AgCa [#63], +1% equibiaxial strain in (001); DFT (LDA); volume: 25 Å³ per atom [measured: unstrained AgCa (Cmcm): volume = 27.22 Å³/atom (diffraction)]
MnZrO3 [R-3]; DFT (PBE); largest spin moment on one atom: 4.491 μB
CrMo5Zr2N8 [#10], +1.2% equibiaxial strain in (001); DFT (PBEsol); calculated band gap: 0.0 eV
ZnMg5 [#10]; DFT (PBE); volume: 21 Å³ per atom
AlB2P2As [P3m1]; MACE-MPA-0 (machine-learned potential); shear modulus (Hill average): 50.16 GPa; Young's modulus (Hill average): 128.7 GPa; elastic constant C11: 165.5 GPa; elastic constant C12: 56.35 GPa; elastic constant C13: 59.71 GPa; elastic constant C33: 214.5 GPa
WSTe [#160]; PBE+D3(BJ) (remark: without LO-TO splitting); top optical phonon: 396 cm⁻¹
NbTa2HfC4 [#65]; r2SCAN+rVV10; volume: 11 Å³ per atom
3C-SiC [F-43m], +2.4% uniaxial strain along [001]; WC; hole mass (harmonic mean over directions): 0.497 m_e; energy relative to the unstrained cell: 5.711 meV/atom; uniaxial stress, positive in tension: 7.955 GPa [measured: unstrained SiC (3C, F-43m): hole mass = 0.45 m_e]
CdCoO2 [P-4m2]; DFT (PBE) (remark: not the ground state; doubtful: it includes the strain energy of another functional's geometry); energy of formation: -0.7 eV per atom
AlCuTe2 [#156], -1% equibiaxial strain in (0001); PET-MAD-S 1.6+D3(BJ) (machine-learned potential) (remark: without LO-TO splitting); top optical phonon: 385 cm⁻¹
Al2CoO4 spinel; DFT (r2SCAN) (remark: not the ground state); energy of formation: -2.8 eV per atom [measured: formation enthalpy = -1948.9 kJ/mol (298 K)]
cubic perovskite VPbO3, NM calculation; WC; density of states within about 0.4 eV of the Fermi level: 0.377 states/eV per atom